Calculated properties

crystal  symmetry  system  functional  remark  result  experiment
SnCd<sub>2</sub>Zn<sub>3</sub>O<sub>6</sub>  P3m1, no. 156  -  PET-OMat-S (machine-learned potential)  -  volume per atom 15 Å^3/atom  -
Ta<sub>3</sub>Nb<sub>3</sub>Ge<sub>2</sub>  R32, no. 155  -1.5% uniaxial strain along [0001]  GGA-PBEsol  -  average transverse strain 0.573 %  -
β-pyrochlore CsW<sub>2</sub>O<sub>6</sub>  -  +1% biaxial strain in the (001) plane  PET-OMat-S (machine-learned potential)  -  volume per atom 16 Å^3/atom  -
Sn<sub>2</sub>S<sub>3</sub>O<sub>12</sub>  R-3, no. 148  -  rev-vdW-DF2  -  volume per atom 14 Å^3/atom  -
FeCu  R-3m  -  GGA-PBE  -  magnetization M 1.2 Bohr magnetons per atom  FeCu (alloy, Fm-3m): saturation moment per atom = 1.162 μB (0 K, saturation magnetization)
TiSiO<sub>4</sub> (titanium orthosilicate)  Cmmm, no. 65  +2% biaxial strain in the (001) plane  GW (G₀W₀@PBEsol)  -  theoretical lowest direct bandgap 2.865 eV  -
MnFePtNi<sub>9</sub>  Amm2, no. 38  +1.5% uniaxial strain along [100]  GGA-PBEsol  -  lattice parameter along the a axis 3.578 Å; lattice constant b 4.981 Å; lattice constant c 14.95 Å; mass density 10.40 g/cm³; mean NN distance 2.445 Å; min. Ni–1NN distance 2.425 Å  -
hexagonal yttrium oxide  P-3m1, no. 164  -1% biaxial strain in the (10-10) plane  CHGNet 0.3.0 (machine-learned potential)  without LO-TO splitting  highest phonon wavenumber at q = 0 (without LO–TO splitting) 504 cm^-1  unstrained Y2O3 (Ia-3): highest zone-centre phonon = 592 cm⁻¹ (powder, Raman)